Calculated properties

PbSSeSn (space group P2/m), -1% [100] uniaxial strain
functional: B3LYP
calculated minimum direct band gap: 0.336 eV

AlCsSSe (space group Ama2), ε = +1% along [001], all other strain components zero
functional: HSE06
calculated minimum direct band gap: 3.938 eV

BrClILi<sub>3</sub> (space group Cc), ε<sub>biax</sub> = +1.5% in the (100) plane, all other strains zero
functional: HSE06
calculated minimum direct band gap: 5.422 eV

delafossite AgInO<sub>2</sub>, -1% [11-20] uniaxial strain
functional: HSE06
calculated minimum direct band gap: 2.524 eV
strain energy: 0.682 meV/atom
uniaxial stress (+ tensile, − compressive): -1.484 GPa
experiment: unstrained AgInO2 (3-layer polytype, R-3m): smallest direct gap 3.0 eV (powder, diffuse reflectance)

LuS<sub>4</sub>Ta (space group C2/c), ε = +1.5% along [001], all other strain components zero
functional: r2SCAN
calculated minimum direct band gap: 0.995 eV

KRb2P (space group Fm-3m)
functional: r2SCAN
calculated minimum direct band gap: 1.318 eV

LiSb3O4I2 (space group Amm2)
functional: HSE06
calculated minimum direct band gap: 2.703 eV

ZnO (space group P63mc), +1% biaxial strain in the (11-20) plane, other dimensions held
functional: MS0
calculated minimum direct band gap: 0.906 eV
experiment: unstrained ZnO (adamantine, P63mc): band gap 3.3 eV (300 K)

Al<sub>7</sub>As<sub>2</sub>P<sub>2</sub>Sb<sub>3</sub> (space group I-4m2)
functional: evGW@r2SCAN
calculated minimum direct band gap: 1.685 eV

IrGaS (space group Pmn21)
functional: SOGGA
calculated minimum direct band gap: 0.910 eV

GeO<sub>4</sub>Ti (space group Cc), ε<sub>biax</sub> = +2% in the (100) plane, all other strains zero
functional: evGW0@PBEsol
calculated minimum direct band gap: 7.359 eV

NbO<sub>10</sub>P<sub>2</sub>Sb (space group P4mm), ε<sub>biax</sub> = +1.6% in the (001) plane, all other strains zero
functional: r2SCAN
calculated minimum direct band gap: 1.820 eV

ScTaO4 (space group C2/c), -3.6% biaxial strain in the (001) plane
functional: AM05
calculated minimum direct band gap: 3.827 eV

Na2MoO2Se2 (space group C2/c)
functional: HISS
remark: doubtful: it relaxed to a cell whose proportions differ from the given one's by over 8%
calculated minimum direct band gap: 2.806 eV
harmonic average of the effective mass of holes over crystal directions: 1.355 m_0

HfO<sub>4</sub>Zr (space group P-4m2)
functional: HSE06
calculated minimum direct band gap: 6.057 eV

BaHOI (space group P63mc), at 1.5 GPa
functional: r2SCAN+D4
calculated minimum direct band gap: 4.612 eV